{"formula": "HfWSn", "sg": "I4/mmm", "xc": "GGA-PBEsol", "remark": "without LO-TO splitting", "maximum zone-center phonon frequency (no LO-TO splitting) [1/cm]": 208}
{"formula": "tetragonal scheelite BiVO4", "sg": "I41/a", "xc": "optB88-vdW", "V/N [Å³/atom]": 13.3, "expt.": "BiVO4 (Pbcn): volume = 13.51 Å³/atom (diffraction)"}
{"formula": "Zr4AuGaN2", "sg": "P-6m2", "xc": "r2SCAN+SOC", "V/N [Å³/atom]": 16.3}
{"formula": "Pd2Zn3", "sg": "P-3m1", "xc": "GGA-PBEsol", "calculated VBM–CBM gap [eV]": 0.00}
{"formula": "BaNi", "sg": "P63/mmc", "xc": "r2SCAN+rVV10", "calculated VBM–CBM gap [eV]": 0.00}
{"formula": "Ba2ZrSnO6", "sg": "Fm-3m", "xc": "r²SCAN", "lattice parameter a [Å]": 8.331, "calculated density [g/cc]": 6.668, "mean nearest-neighbor separation [Å]": 2.248}
{"formula": "L12-ordered Cu3Ag", "xc": "EAM (force field)", "bulk modulus B0 [GPa]": 107}
{"formula": "PdAs2", "sg": "C2/c", "xc": "PET-MAD-S 1.6 (machine-learned potential)", "softest optical mode frequency at q = 0 (negative if unstable) [1/cm]": 70.06, "lattice thermal conductivity at room temperature, averaged over x, y and z [W m⁻¹ K⁻¹]": 15.25, "orientation-averaged phonon thermal conductivity at room temperature for isotopically pure material [W m⁻¹ K⁻¹]": 15.50}
{"formula": "Th2NAsO", "sg": "P3m1", "case": "+1.5% biaxial strain in the (0001) plane", "xc": "PET-MAD-S 1.6 (machine-learned potential)", "V/N [Å³/atom]": 20.1}
{"formula": "β-TeO3", "case": "+2% uniaxial strain along [0001]", "xc": "r²SCAN", "remark": "without LO-TO splitting", "maximum zone-center phonon frequency (no LO-TO splitting) [1/cm]": 833}
{"formula": "Sc3GaAl3Ge2", "sg": "P-62m", "xc": "PET-OMAD-S (machine-learned potential)", "bulk modulus B0 [GPa]": 86}
{"formula": "ZnHgS2", "sg": "Pmn21", "xc": "r²SCAN", "V/N [Å³/atom]": 23.5}
{"formula": "Co3MoN4", "sg": "Pmn21", "xc": "optB86b-vdW", "calculated VBM–CBM gap [eV]": 0.00}
{"formula": "Rb2NaLiBr4", "sg": "P4mm", "xc": "HSE", "remark": "doubtful: the cell and its end members may not have kept one structure", "mixing enthalpy with respect to P4/nmm RbLiBr2 and P4/nmm RbNaBr2 [meV/atom]": 3.980}
{"formula": "half-Heusler ZrIrSb", "case": "on the lattice of ZrIrBi", "xc": "HSE12", "calculated VBM–CBM gap [eV]": 2.15, "expt.": "unstrained ZrIrSb (F-43m): optical gap = 1.9 eV (diffuse reflectance)"}
{"formula": "CaMg3Bi2N6", "sg": "P1", "xc": "GGA-PBEsol", "calculated VBM–CBM gap [eV]": 0.56}
{"formula": "TaNi6In", "sg": "P4/mmm", "xc": "HISS+SOC", "calculated VBM–CBM gap [eV]": 0.00}
{"formula": "CdZn3S4", "sg": "Amm2", "case": "+1.6% biaxial strain in the (001) plane", "xc": "PET-MAD-S 1.6 (machine-learned potential)", "V/N [Å³/atom]": 21.2}
{"formula": "In2GaBSb2P2", "sg": "Pmm2", "xc": "PET-OMAD-S (machine-learned potential)", "bulk modulus B0 [GPa]": 64}
{"formula": "Mg2ZnCu3", "sg": "R-3m", "xc": "SevenNet-0 (machine-learned potential)", "softest optical mode frequency at q = 0 (negative if unstable) [1/cm]": 85.50}
{"formula": "Ga3AsS2", "sg": "Immm", "xc": "HSE", "V/N [Å³/atom]": 18.1}
{"formula": "Ta3Cr2", "sg": "R-3m", "xc": "PET-OMat-S (machine-learned potential)", "V/N [Å³/atom]": 15.6}
{"formula": "LaYCu2O4", "sg": "P-3m1", "case": "1 + 1 superlattice", "xc": "HSE", "calculated density [g/cc]": 5.197, "mean nearest-neighbor separation [Å]": 1.955, "lattice parameter a [Å]": 3.680, "length of lattice vector c [Å]": 11.41, "avg. distance from Y to its 6 NNs [Å]": 2.331, "avg. distance from La to its 6 NNs [Å]": 2.397}
{"formula": "AgBS2", "sg": "C2/m", "xc": "r²SCAN", "enthalpy of formation [eV/atom]": -0.24}